Task: estimate the r2SCAN result for fluorite-type SrF₂.
Answer: average volume per atom 16.2 Å^3/atom
In experiments on it, the volume is 15.54 Å³/atom (diffraction).

Task: estimate the HSE06 result for In4 N3 Sb1 (space group Pmm2, No. 25).
Answer: average volume per atom 19.0 Å^3/atom

Q: What does PBEsol give for Ba2 F6 Zn1 (space group P3̄m1, No. 164) (-1.5% [0001] uniaxial strain)?
A: The average volume per atom is 14.2 Å^3/atom.

Task: estimate the r2SCAN+D3(BJ) result for Ge1 S2 (space group Pa3̄, No. 205).
Answer: average volume per atom 17.5 Å^3/atom
Experiment gives Ge1 S2 (I-42d) a volume of 22.88 Å³/atom (diffraction).

Q: What does vdW-DF-cx give for Br1 Cl2 Cs1 (space group R3̄m, No. 166)?
A: The average volume per atom is 32.4 Å^3/atom.

Task: estimate the PBEsol result for As2 Ga5 N3 (space group R3m, No. 160) (-1% (101̄0) biaxial strain).
Answer: average volume per atom 15.2 Å^3/atom

Task: estimate the LDA result for Cl1 Hg1 In1 (space group F4̄3m, No. 216).
Answer: average volume per atom 28.3 Å^3/atom

Task: estimate the r2SCAN result for Hf1 O4 Sn1 (space group Cmmm, No. 65) (-0.75% (100) biaxial strain).
Answer: average volume per atom 12.2 Å^3/atom

Q: What does PBEsol give for Rb4HCl3 (space group Cmmm)?
A: The average volume per atom is 33.3 Å^3/atom.

Q: What does PET-OMAD-S+D3(BJ) (machine-learned potential) give for Cd5Se3Te2 (space group Imm2) (-0.8% biaxial strain in the (010) plane)?
A: The average volume per atom is 29.2 Å^3/atom.

Task: estimate the r2SCAN result for F6 Li2 Ti1 (space group P3̄1m, No. 162).
Answer: average volume per atom 10.0 Å^3/atom
When F6 Li2 Ti1 (P42/mnm) is measured, the volume is 10.64 Å³/atom (diffraction).

Task: estimate the SCAN+rVV10 result for Ti2CdCl4 (space group C2/m) (at 2 GPa).
Answer: average volume per atom 22.1 Å^3/atom

Q: What does r2SCAN+D3(BJ)-ATM give for Ga3GeCN3 (space group Pm) (at 1.5 GPa)?
A: The average volume per atom is 11.4 Å^3/atom.

Task: estimate the SevenNet-0+D3(BJ) (machine-learned potential) result for H6 Li2 O3 S1 (space group Amm2, No. 38).
Answer: average volume per atom 9.0 Å^3/atom

Task: estimate the r2SCAN result for Be3 P2 (space group P6₃/mmc, No. 194).
Answer: average volume per atom 13.7 Å^3/atom

Q: What does r2SCAN give for KRb3Li2Bi2 (space group Pm)?
A: The average volume per atom is 40.5 Å^3/atom.

Task: estimate the HSE06 result for Ca2 Ga1 Pt2 (space group C2/m, No. 12).
Answer: average volume per atom 21.4 Å^3/atom

Task: estimate the MACE-MPA-0+D3(BJ) (machine-learned potential) result for Bi3 O10 Sb1 Si2 (space group P1, No. 1).
Answer: average volume per atom 14.0 Å^3/atom

Q: What does PET-OMat-S (machine-learned potential) give for Cs1 S3 Si1 (space group P1̄, No. 2) (+1.5% [100] uniaxial strain)?
A: The average volume per atom is 29.5 Å^3/atom.

Task: estimate the LDA result for CaAl2Si2-type BaMg2As2 (space group P-3m1).
Answer: average volume per atom 25.9 Å^3/atom

Task: estimate the r2SCAN result for Be4 O3 Te1 (space group Amm2, No. 38).
Answer: average volume per atom 10.5 Å^3/atom

Task: estimate the optB88-vdW result for Ge1 Sc2 Se4 (space group R3m, No. 160).
Answer: average volume per atom 25.1 Å^3/atom

Q: What does PBEsol+D3 give for Cd2 O1 Se1 (space group P4̄m2, No. 115)?
A: The average volume per atom is 20.6 Å^3/atom.

Q: What does optPBE-vdW give for Cu1 Sc1 Se2 (space group R3̄m, No. 166)?
A: The average volume per atom is 25.7 Å^3/atom.

Q: What does HISS give for Ag2 Ba1 Sn2 (space group I4/mmm, No. 139) (+1.5% (100) biaxial strain)?
A: The average volume per atom is 27.6 Å^3/atom.
As measured, unstrained Ag2 Ba1 Sn2 (I4/mmm) has a volume of 26.26 Å³/atom (diffraction).

Q: What does PET-OMAD-S (machine-learned potential) give for Al2 As1 Ga1 P2 (space group I4̄m2, No. 119)?
A: The average volume per atom is 21.1 Å^3/atom.

Task: estimate the PBEsol result for Bi1 Ge1 Y1 (space group Cmcm, No. 63).
Answer: average volume per atom 24.7 Å^3/atom

Task: estimate the MACE-MPA-0 (machine-learned potential) result for Al2 Pt1 Ru1 (space group P4/mmm, No. 123).
Answer: average volume per atom 13.9 Å^3/atom

Q: What does r2SCAN-L give for Au1 Ga3 Sc3 Si2 (space group P6̄2m, No. 189)?
A: The average volume per atom is 17.4 Å^3/atom.

Q: What does HSE06 give for Be2 Cd6 Se5 Te3 (space group P3m1, No. 156)?
A: The average volume per atom is 28.1 Å^3/atom.

Q: What does vdW-DF-C09 give for Au1 Ca1 P1 Sr1 (space group F4̄3m, No. 216)?
A: The average volume per atom is 23.8 Å^3/atom.

Task: estimate the PBEsol result for Ba2 Cu3 Ga1 (space group Pmm2, No. 25).
Answer: average volume per atom 24.2 Å^3/atom